Simulation summary

crystal, space group, functional, remark, average volume per atom [Å³/atom], expt.
rock-salt TmAs, -, BEEF-vdW, -, 24, volume = 23.28 Å³/atom (diffraction)
OsSb2, Pnnm, optB88-vdW, -, 22, volume = 20.95 Å³/atom (diffraction)
monoclinic NaSbS2, C2/c, DFT (r2SCAN), -, 24, NaSbS2 (P-1): volume = 23.95 Å³/atom (diffraction)
B27-TiB, -, PBE+D3, -, 10, volume = 10.67 Å³/atom (diffraction)
GaCl3, C2/m, hybrid DFT (HSE06), -, 36, volume = 29.31 Å³/atom (diffraction)
Fe2P-type Pt2Ge, P-62m, DFT-PBE, -, 16, -
A15 Zr3Au, Pm-3n, DFT (r2SCAN), -, 21, volume = 20.64 Å³/atom (diffraction)
rock-salt TiN, Fm-3m, BEEF-vdW, -, 10, volume = 9.51 Å³/atom (diffraction)
FeGa3, P42/mnm, MS2, -, 15, volume = 16.12 Å³/atom (diffraction)
danburite (CaSi2B2O8), -, r²SCAN+rVV10, -, 10, "volume = 10.45 Å³/atom (298 K, diffraction)"
RhSb3, Im-3, vdW-DF3-opt2, -, 25, volume = 24.59 Å³/atom (diffraction)
o-Ni4B3, -, optB88-vdW, -, 8, volume = 8.36 Å³/atom (diffraction)
cubic Dy2O3, -, optB86b-vdW, -, 15, volume = 15.01 Å³/atom (diffraction)
ReSi, P213, vdW-DF2, -, 15, volume = 13.61 Å³/atom (diffraction)
CoS2, Pa-3, RPBE, -, 14, "volume = 14.16 Å³/atom (295 K, diffraction)"
hexagonal InGaO3, P63/mmc, PBE+D3, -, 12, volume = 11.42 Å³/atom (diffraction)
Au2HfAl, Fm-3m, hybrid DFT (HSE06), -, 18, -
Heusler Co2TiAl, Fm-3m, DFT (LDA), -, 12, -
zinc-blende GaN, -, r²SCAN+D4, -, 11, GaN (P63mc): volume = 11.52 Å³/atom (diffraction)
KNb3O8, Cmcm, DFT (LDA), -, 14, volume = 14.91 Å³/atom (diffraction)
Cs2CdGe3S8, P212121, r²SCAN0, -, 30, "volume = 28.32 Å³/atom (293 K, diffraction)"
La4FeSb2S10, Pbcm, DFT-PBEsol, -, 21, "volume = 22.43 Å³/atom (293 K, diffraction)"
B2 NiAl, -, MS2, -, 12, volume = 11.96 Å³/atom (diffraction)
1T-PtS2, -, r²SCAN+rVV10, -, 19, volume = 18.26 Å³/atom (diffraction)
pyrophanite (MnTiO3), -, r²SCAN0, -, 11, volume = 10.89 Å³/atom (diffraction)
GaMo4S8, F-43m, revPBE+D3, -, 17, volume = 17.77 Å³/atom (diffraction)
Ce3Ga3Ge2O10S3, P-62c, LAK, -, 16, -
ferroelectric Sn2P2S6, -, hybrid DFT (HSE06), it relaxed far from the starting structure, 25, volume = 22.86 Å³/atom (diffraction)
beta-SrCN2, -, hybrid DFT (HSE06), -, 17, "volume = 17.12 Å³/atom (293 K, diffraction)"
chalcopyrite CuGaS2, I-42d, B3LYP, -, 20, volume = 18.75 Å³/atom (diffraction)
Bi3(TeO6)(BO3), P63, LAK, -, 15, "volume = 13.97 Å³/atom (293 K, diffraction)"
TiOCl, Pmmn, rev-vdW-DF2, -, 16, volume = 17.06 Å³/atom (diffraction)